Simulation summary

formula & symmetry & system & theory & remark & result & experiment \\
\hline
cassiterite (SnO2) & - & - & PET-OMAD-S+D3(BJ) (machine-learned potential) & without LO-TO splitting & highest Γ-point phonon frequency 740 cm-1 & highest zone-centre phonon = 776 cm⁻¹ (rutile, B2g Raman) \\
RbPbBr3 (rubidium lead bromide) & Pm-3m, no. 221 & keeping the RbCdBr3 lattice & DFT (PBEsol) & without LO-TO splitting & highest Γ-point phonon frequency 204 cm-1 & - \\
Ag-Cu-Sn compound Ag3Cu3Sn2 & Pm, no. 6 & (100) in-plane biaxial strain of +2% & DFT (PBE) & - & V/N 17 Å³ per atom & - \\
NbSnC2 (niobium tin carbide) & P-4m2, no. 115 & - & DFT (PBEsol) & - & calculated bandgap energy 0.0 eV & - \\
Ge7Si5 & Cm, no. 8 & - & AM05 & - & formation energy per atom 0.0 eV atom⁻¹ & - \\
BaCaRe2H18 & P-3m1 & +3.6% uniaxial strain along [0001] & DFT (PBE) & - & V/N 9 Å³ per atom & - \\
rhombohedral BaTiO3 & - & (0001) in-plane biaxial strain of +1.5% & GW (G0W0 from PBE) & - & calculated lowest direct band-gap energy E_dir 4.391 eV & unstrained BaTiO3 (P4mm): smallest direct gap = 3.05 eV (298 K, optical absorption) \\
Ag-Cu compound AgCu4 & C2/m, no. 12 & (100) in-plane biaxial strain of +1% & DFT (r2SCAN) & - & electronic DOS in a window of about ±0.2 eV centered on the Fermi energy 0.290 states/eV per atom; strain energy per atom 0.887 meV per atom; average of the two in-plane principal stresses (tension taken as positive) 0.978 GPa & - \\
Al2NP & P3m1, no. 156 & - & rev-vdW-DF2 & - & formation energy per atom -0.8 eV atom⁻¹ & - \\
Pb2Sn2Se3Te3 & Cm, no. 8 & - & r2SCAN+rVV10 & doubtful: it includes the strain energy of another functional's geometry & formation energy per atom -0.3 eV atom⁻¹ & - \\
CdPbS2 (cadmium lead sulfide) & P4/mmm, no. 123 & at 6 GPa & PET-MAD-S 1.6 (machine-learned potential) & - & lowest Γ-point phonon frequency excluding acoustic modes (imaginary reported as negative) 43.73 cm-1 & - \\
W2MoSi6 (tungsten molybdenum silicide) & C2/m, no. 12 & (010) in-plane biaxial strain of +0.5% & DFT (PBEsol) & without LO-TO splitting & highest Γ-point phonon frequency 437 cm-1 & - \\
Pb2TiSnO6 & Pmm2 & - & vdW-DF-cx & - & effective mass of electrons 0.58 m₀ & - \\
Y2GeSiO7 & Cm, no. 8 & (010) in-plane biaxial strain of -1% & HSE06@PBE & - & calculated bandgap energy 6.2 eV & - \\
HfS2 (hafnium sulfide) & P6_3mc, no. 186 & - & revPBE & doubtful: it includes the strain energy of another functional's geometry & energy relative to the 1T phase -3.55 meV per atom & - \\
Zr-Os-Cu compound Zr2OsCu & P4/mmm, no. 123 & - & DFT (PBE) & - & V/N 18 Å³ per atom & - \\
ZrTiO2 (zirconium titanium oxide) & P-6, no. 174 & - & PBE+U & - & electronic DOS in a window of about ±0.4 eV centered on the Fermi energy 0.146 states/eV per atom & - \\
Sc3AlN4 (scandium aluminum nitride) & Pmmm, no. 47 & (100) in-plane biaxial strain of +1.5% & DFT (r2SCAN) & without LO-TO splitting & highest Γ-point phonon frequency 688 cm-1 & - \\
Ru-Co-Cu compound Ru3Co6Cu5 & P3m1, no. 156 & -1% strain applied along the [0001] axis & DFT (PBEsol) & doubtful & magnetic moment per atom 0.5 μB/atom & - \\
GeInSbS4 & I-4m2 & - & DFT (PBE) & - & V/N 23 Å³ per atom & - \\
t-ZrO2 & - & - & DFT-LDA & - & V/N 11 Å³ per atom & volume = 11.16 Å³/atom (diffraction) \\
Nb3VO8 (niobium vanadium oxide) & Cmmm, no. 65 & - & DFT (PBEsol) & - & magnetic moment per atom 0.3 μB/atom & - \\
Ca3VCAs2 & P-6m2, no. 187 & - & DFT (PBEsol) & - & formation energy per atom -0.3 eV atom⁻¹ & - \\
SnGe (tin germanide) & R-3m, no. 166 & - & rev-vdW-DF2 & - & compression modulus 40 GPa & - \\